Formula; Space group; System; Functional; Volume [Å³ per atom]; observed
GeTiO4; Cmmm; -; DFT-PBEsol; 9.9; -
KCaCO3F; P-6m2; +2% biaxial strain in the (0001) plane; DFT-r2SCAN; 14.7; unstrained KCaCO3F (P-6m2): volume 14.32 Å³/atom (293 K, diffraction)
ordered Ge0.875Sn0.125; P3m1; -; GFN1-xTB (tight binding); 25.2; -
iridium oxide; Pa-3; -; DFT-r2SCAN; 9.7; IrO2 (P42/mnm): volume 10.68 Å³/atom (diffraction)
magnesium zinc oxide MgZn2O3; Imm2; ε_[001] = +1.2%, uniaxial; vdW-DF2; 13.0; -
MoVP2I2; P-6m2; under 1.5 GPa pressure; rev-vdW-DF2; 22.8; -
ordered VSi0.5Ge1.5; Amm2; -; RPBE; 14.8; -
NaGaO2; Pna21; -; SevenNet-0+D3(BJ) (machine-learned potential); 13.3; volume 13.12 Å³/atom (diffraction)
PbSrHfSnO6; P4/mmm; -; vdW-DF-C09; 13.9; -
tantalum niobium carbide Ta5NbC3; Cm; -; PET-MAD-S 1.6 (machine-learned potential); 13.9; -
cobalt palladium nickel silicide CoPdNi2Si8; Cm; (001) plane strained biaxially by +1.6%; DFT-r2SCAN; 13.7; -
intermetallic FeRh2Pd; P4mm; -; DFT-PBE; 14.0; -